DFT results

r2SCAN run on intermetallic CaCuBi (space group F-43m, no. 216), (110) surface plane, 9.3 Å thick (remark: doubtful: it includes the strain energy of another functional's geometry) finished: surface energy = 0.78 J/m2
HSE06 run on UO2F2 (uranyl fluoride), 2D sheet finished: electron affinity = 5.08 eV
EAM (force field) run on intermetallic Cu3NiAl6 (space group Amm2, no. 38) (remark: doubtful: it relaxed to a cell whose proportions differ from the given one's by over 8%) finished: volume = 14.9 Å³/atom
r2SCAN+D3(BJ) run on Sr2SnO4 (strontium orthostannate) (space group Pbam, no. 55), Ge_{Sn}, 1-in-4 replacement finished: calculated widest gap near the Fermi level = 2.863 eV, calculated gap between filled and empty levels = 2.863 eV [observed: undoped Sr2SnO4 (Cmce): optical gap 4.6 eV (roughly, at an unstated temperature, by optical absorption)]